DFT results

Calculations on HfZr4C4N (I4/mmm, No. 139) with SevenNet-l3i5 (machine-learned potential) (remark: without LO-TO splitting) yield an ω_max(Γ) of 572 cm^-1.
With r2SCAN+rVV10, we obtain for Ge5S2Se8 (C2/m, No. 12) (lattice parameters set to Sn5S2Se8 values) a theoretical minimum direct band gap of 0.283 eV.
With rMS-RPBEl, we obtain for the Co-Fe compound CoFe (C2/m, No. 12) a N(E) within ~0.2 eV of EF of 1.210 states/eV per atom, an average electron speed at the Fermi level of 2.238 10⁵ m/s, a spin polarisation in the vicinity of the Fermi level of -41.85 % and a maximum site-projected spin moment of 2.428 μB. As measured, CoFe (Pm-3m) has an ordered moment of 2.9 μB (for Fe).
With DFT (PBEsol), we obtain for Zr3GeO8 (I-42m) (+0.8% uniaxial strain along [001]) an average volume per atom of 11 Å³ per atom. In experiments on unstrained Zr3GeO8 (I-42m), the volume is 10.91 Å³/atom (diffraction).
With DFT (PBEsol), we obtain for the cesium palladium sulfide Cs2PdS2 (Cmc21, No. 36) (biaxial ε∥ = -3.6%, (100) plane) a mean biaxial stress (tension positive) of -2.763 GPa.
With hybrid DFT (HSE06), we obtain for BaCa4Te3Se2 (Cm, No. 8) a theoretical bandgap energy of 2.3 eV.
With PBEsol+D3(BJ), we obtain for copper(I) dicyanamide (CuC2N3) (Cmcm, No. 63) (remark: doubtful) a hole conductivity effective mass (directional harmonic mean) of 0.943 m_0.
With DFT (PBEsol), we obtain for SrGeH6 (R-3m, No. 166) (remark: doubtful: the gap is so narrow that the bands may be inverted) a hole conductivity effective mass (directional harmonic mean) of 0.504 m_0.
Calculations on the tin zirconium oxide SnZrO3 (Amm2, No. 38) (biaxial ε∥ = +1%, (010) plane) with PET-OMat-S (machine-learned potential) yield an E(ε) − E(0) of 1.678 meV atom⁻¹ and a mean biaxial stress (tension positive) of 1.807 GPa.
Calculations on K2LiRhF6 (Fm-3m) with rSCAN yield an E_f of -2.6 eV per atom.
Calculations on the lanthanum yttrium aluminum oxide LaYAl2O6 (Imm2, No. 44) (uniaxial [100] strain of +0.8%) with DFT (r2SCAN) yield a lattice parameter a of 5.339 Å, a unit-cell parameter b of 7.462 Å, a c-axis lattice parameter of 5.314 Å, a theoretical density of 5.926 g/cm3, a mean distance to the closest neighbouring atom of 1.984 Å and a min. Al–1NN distance of 1.888 Å.
Calculations on Zr6SiGe5 (C2, No. 5) with GAM yield an E_f of -0.8 eV per atom.
With DFT (PBEsol), we obtain for Ca3MgZn2N2Bi2 (Pm, No. 6) an average volume per atom of 21 Å³ per atom.
With DFT (PBEsol), we obtain for Cd2Hg2SeTe3 (Ima2) an E_f of -0.3 eV per atom.
Calculations on the Mg-Zr-Ir-Al compound MgZrIrAl (F-43m, No. 216) with MACE-MPA-0 (machine-learned potential) yield an aggregate compressional wave velocity VP of 5.435 km s⁻¹, a transverse wave speed cT in a polycrystalline solid of 2.788 km s⁻¹ and a ΘD (elastic) of 362.2 K.
With DFT (r2SCAN), we obtain for the indium gallium aluminum phosphide In4Ga2AlP7 (R3m, No. 160) (uniaxial [1-100] strain of +0.5%) a hole conductivity effective mass (directional harmonic mean) of 0.235 m_0, an E(ε) − E(0) of 0.179 meV atom⁻¹ and a uniaxial tensile stress (negative in compression) of 0.528 GPa.
With DFT (PBEsol), we obtain for the W-Mo-Pd compound WMoPd4 (P4/mmm, No. 123) an average volume per atom of 15 Å³ per atom.
Calculations on the Pd-Co-Ni compound Pd2Co8Ni (C2/m, No. 12) with DFT (r2SCAN) yield an E_f of 0.0 eV per atom.
With hybrid DFT (HSE06), we obtain for the scandium molybdenum oxide Sc2MoO6 (I-42m, No. 121) (remark: doubtful: it includes the strain energy of another functional's geometry) an E_f of -2.9 eV per atom.
With PET-MAD-S 1.6 (machine-learned potential), we obtain for potassium metathiosilicate (K2SiS3) (C2/m, No. 12) (remark: without LO-TO splitting) an ω_max(Γ) of 581 cm^-1.
With DFT (r2SCAN), we obtain for Sr2CuO2I (R-3m, No. 166) an incompressibility of 50 GPa.
With rSCAN, we obtain for InPF6 (R-3, No. 148) (remark: doubtful: it includes the strain energy of another functional's geometry) an E_f of -2.6 eV per atom.
Calculations on Gd2CN2O2 (P-3m1) (-0.75% biaxial strain in the (0001) plane) with DD-RSH-CAM yield a maximum site-projected spin moment of 6.978 μB.
With TM, we obtain for TiRh2Al5 (Cm) a N(E) within ~0.2 eV of EF of 0.514 states/eV per atom.